According to r2SCAN, trigonal Zr₁₁Lu₂C₁₂ (space group P-3) (remark: the magnetic order is undecided) has a largest atomic moment of 0.02 μB, a magnetisation of 0.01 T and a size of the spin polarisation at Fermi level of 2 %.

According to r²SCAN+rVV10, Nb5S8 (space group C2/m) (remark: the magnetic order is undecided) has a largest atomic moment of 0.12 μB, a magnetisation of 0.02 T, a size of the spin polarisation at Fermi level of 5 % and a lead of parallel spins over the best other order of 1 meV per magnetic atom.

At the r2SCAN level, orthorhombic Ga₃Y₄Te (space group Cmcm) (remark: the magnetic order is undecided) shows a largest atomic moment of 0.12 μB, a magnetisation of 0.05 T and a size of the spin polarisation at Fermi level of 16 %.

At the r²SCAN+U level, rhombohedral CrFeO₃ (space group R3c) shows a largest atomic moment of 3.89 μB, a magnetisation of 0.00 T and a lead of parallel spins over the best other order of -140 meV per magnetic atom.

At the r²SCAN+U+rVV10 level, rhombohedral nickel(II) molybdate (space group R-3) shows a largest atomic moment of 1.68 μB, a magnetisation of 0.00 T and a lead of parallel spins over the best other order of -26 meV per magnetic atom. In experiments on NiMoO4 (C2/m), the ordered moment is 1.45 μB (for Ni, 1.5 K, neutron powder diffraction).

According to r2SCAN, KTi5Se8 (space group C2/m) (remark: the magnetic order is undecided) has a largest atomic moment of 0.73 μB, a magnetisation of 0.00 T, a size of the spin polarisation at Fermi level of 0.00 % and a lead of parallel spins over the best other order of -1 meV per magnetic atom.

According to r²SCAN+U, trigonal MnCdBa₂O₄ (space group P3₁21) has a largest atomic moment of 3.88 μB, a magnetisation of 0.00 T and a lead of parallel spins over the best other order of -7 meV per magnetic atom.

According to r2SCAN, orthorhombic SnWTi₇O (space group C222₁) has a largest atomic moment of 0.39 μB, a magnetisation of 0.00 T, a size of the spin polarisation at Fermi level of 0.00 % and a lead of parallel spins over the best other order of -4.6 meV per magnetic atom.

According to r²SCAN+U, monoclinic Al₃CuO₆ (space group C2) has a largest atomic moment of 0.99 μB, a magnetisation of 0.00 T and a lead of parallel spins over the best other order of -24 meV per magnetic atom.

According to r2SCAN, rhombohedral Zn₂₉Zr₁₆Li₃ (space group R32) has a largest atomic moment of 0.72 μB, a magnetisation of 0.26 T, a size of the spin polarisation at Fermi level of 9 % and a lead of parallel spins over the best other order of 20 meV per magnetic atom.

At the r2SCAN level, orthorhombic Ni₂Ge₂Se₃S (space group Fmm2) shows a largest atomic moment of 0.30 μB, a magnetisation of 0.00 T, a size of the spin polarisation at Fermi level of 0.00 % and a lead of parallel spins over the best other order of -4 meV per magnetic atom.

According to r²SCAN+U, galaxite (manganese(II) aluminate) has a largest atomic moment of 4.01 μB, a magnetisation of 0.00 T and a lead of parallel spins over the best other order of -28 meV per magnetic atom. In the lab, MnAl2O4 (Fd-3m) shows an ordered moment of 3.58 μB (spinel, for Mn, 4.2 K, tetrahedral site, inversion 0.042, not corrected for inversion, neutron diffraction).